Computed values

When Ca3SiO [Imma] is calculated with r²SCAN, the calculated band gap is 0.32 eV. As measured, Ca3SiO (Imma) has a band gap of 0.87 eV (powder, diffuse reflectance).
We ran HSE06 on Al2S3 (aluminum sulfide) [I41md] (on the lattice of Al2Se3) and found that its calculated band gap is 4.07 eV. When unstrained Al2S3 (wurtzite) is measured, the band gap is 4.1 eV (298 K).
We ran r²SCAN on ordered Ba0.5Sr0.25Ca0.25Se0.75S0.25 [C2/m] (C2/m order with 50% unlike pairs) and found that its calculated band gap is 2.40 eV.
We ran PBEsol+DMFT on TaTiW2 intermetallic [Fm-3m] and found that its calculated band gap is 0.00 eV.
When ScRhGeAl4 [P4/mmm] is calculated with HSE06, the calculated band gap is 0.00 eV.
When Sc8AsPBi6 [Immm] (+1% biaxial strain in the (100) plane) is calculated with r²SCAN, the calculated band gap is 0.00 eV.
When Xe [P63/mmc] is calculated with evGW0@r2SCAN, the calculated band gap is 10.14 eV. When Xe (fcc, Fm-3m) is measured, the band gap is 9.3 eV.
We ran LDA on SrCrO2 (strontium chromium oxide) [P4/mmm] (remark: not the ground state) and found that its calculated band gap is 0.00 eV.
When InCuTiCl6 [P312] (+1.5% biaxial strain in the (0001) plane, other dimensions held) is calculated with r2SCAN0, the calculated band gap is 2.34 eV.
When Kr [P63/mmc] is calculated with HSE06+D3, the calculated band gap is 8.65 eV. As measured, Kr (solid) has a band gap of 11.6 eV (between occupied and unoccupied single-particle bands).
When AuNa2AsS4 [Pmn21] is calculated with PBEsol, the calculated band gap is 0.76 eV.
When CSe2 [Cmce] (at 0.5 GPa) is calculated with rVV10, the calculated band gap is 1.50 eV.